First-principles data

Ga3PAs2 [Imm2]
functional: GLLB-SC
calculated smallest valence-to-conduction band gap at the same k-point: 1.613 eV

rock-salt rubidium chloride [Fm-3m]
functional: LAK
calculated smallest valence-to-conduction band gap at the same k-point: 5.487 eV
experimental value: band gap 8.5 eV (rock salt, mostly low-temperature values)

SnBiSbTe4 [P2_1/m], 2D sheet, 2L
functional: HSE06@PBE
calculated smallest valence-to-conduction band gap at the same k-point: 0.669 eV

low cristobalite (silicon(IV) oxide), (100) facet, thickness t = 10.1 Å
functional: HSE06@PBE
calculated smallest valence-to-conduction band gap at the same k-point: 4.252 eV
experimental value: bulk SiO2 (P42/mnm): optical gap 8.75 eV (single crystal, 290 K, optical absorption threshold)

CaZn2As2(10-11) slab [P-3m1], thickness t = 6.4 Å
functional: HSE06@PBE
calculated smallest valence-to-conduction band gap at the same k-point: 1.628 eV

NaCl-type strontium monotelluride(110) slab, thickness t = 11.7 Å
functional: HSEsol
calculated smallest valence-to-conduction band gap at the same k-point: 2.074 eV
experimental value: bulk SrTe (Fm-3m): smallest direct gap 3.6 eV (optical spectroscopy)

KAlF4 (potassium aluminium tetrafluoride) [I-4m2], (100) facet, thickness t = 7.3 Å
functional: HSE06@PBE
calculated smallest valence-to-conduction band gap at the same k-point: 8.557 eV

WSSe [P-3m1], sheet, 4 layers
functional: LDA (VWN)
calculated smallest valence-to-conduction band gap at the same k-point: 1.718 eV
experimental value: WSSe (alloy, P63/mmc): optical gap 1.77 eV (1 layer, micro-photoluminescence peak)

As [Cmce], sheet, 3 layers
functional: r2SCAN+D3(BJ)
calculated smallest valence-to-conduction band gap at the same k-point: 0.414 eV
experimental value: bulk As (black arsenic, Cmce): band gap 0.3 eV (direct, bulk)

ZrTiO4 (zirconium titanate) [Pmn2_1]
functional: HSE06
calculated smallest valence-to-conduction band gap at the same k-point: 5.062 eV
experimental value: ZrTiO4 (alloy, Pbcn): band gap 3.65 eV (diffuse reflectance at room temperature)

InGa2N3(100) slab [Cmc2_1], thickness t = 5.0 Å
functional: HSE06@PBE
calculated smallest valence-to-conduction band gap at the same k-point: 2.237 eV

α-quartz-type beryllium difluoride
functional: PBE0@PBE
calculated smallest valence-to-conduction band gap at the same k-point: 11.78 eV